When CsSnI2Br [Pnma] is calculated with r²SCAN+rVV10, the calculated density is 4.51 g/cm³, the energy above the lowest-energy combination of other phases is 12 meV atom⁻¹ and the crystal binding energy relative to isolated atoms is 2.88 eV atom⁻¹.
When HfNiGa [P-62m] is calculated with r2SCAN, the calculated density is 11.20 g/cm³, the crystal binding energy relative to isolated atoms is 5.29 eV atom⁻¹ and the DOS at E_F is 0.25 per eV per atom.
When BaHgPb [P63mc] is calculated with r2SCAN, the formation enthalpy is -0.65 eV atom⁻¹.
We ran r2SCAN on TaO2F [P4/mmm] and found that its calculated density is 6.37 g/cm³ and its crystal binding energy relative to isolated atoms is 6.75 eV atom⁻¹.
We ran r2SCAN on FeCr2Se4 [C2/m] (remark: the magnetic order is undecided) and found that its magnetisation μ_0M is 0.00 T.
When FePd4P [Cmcm] is calculated with r2SCAN, the mean atomic volume is 14.6 Å^3/atom.
When UPtSi [Pnma] is calculated with PBE, the maximum local moment m_max is 1.78 μ_B, the magnetisation μ_0M is 0.42 T, the Fermi-level spin polarization magnitude is 86 % and the FM stabilisation energy against the most favourable competing order is 8 meV per magnetic atom. In the lab, UPtSi (alloy, Imma) shows an ordered moment of 1.3 μB (for U, 1.5 K, neutron powder diffraction).
When Li2V3O7 [P1] is calculated with HSE06, the mean atomic volume is 10.3 Å^3/atom.